DFT results

monteponite (cadmium oxide), +2.4% (001) biaxial strain by HSE06 (remark: without LO-TO splitting) => highest-frequency Γ mode without LO–TO splitting 319 1/cm; vs experiment: unstrained CdO (rocksalt, Fm-3m): highest zone-centre phonon = 262 cm⁻¹ (infrared measurements)